GGA-PBEsol gives GeIn2Na2S6 [Cc, #9] a unit-cell parameter a of 12.059 Å, a unit-cell edge length b of 7.917 Å, a c-axis lattice parameter of 12.300 Å and a unit cell parameter beta of 108.75 degrees. Measurements on GeIn2Na2S6 (Cc) find a = 12.165, b = 7.821, c = 12.236 Å (single crystal, 293 K, single-crystal X-ray diffraction, on the paper's own axes).
HSE06 predicts that cubanite (CuFe2S3) has a unit-cell parameter a of 6.313 Å, a unit-cell edge length b of 11.223 Å and a c-axis lattice parameter of 6.542 Å. In experiments on CuFe2S3 (Pnma), a = 6.23, b = 11.12, c = 6.46 Å (diffraction, on the paper's own axes).
r²SCAN gives CsHO [Cmc21, #36] a unit-cell parameter a of 4.334 Å, a unit-cell edge length b of 11.424 Å and a c-axis lattice parameter of 4.495 Å.
GGA-PBE gives defect chalcopyrite CdGa2S4 [I-4, #82] a unit-cell parameter a of 5.640 Å and a c-axis lattice parameter of 10.375 Å. Experimentally, it has a = 5.577, c = 10.08 Å (thiogallate).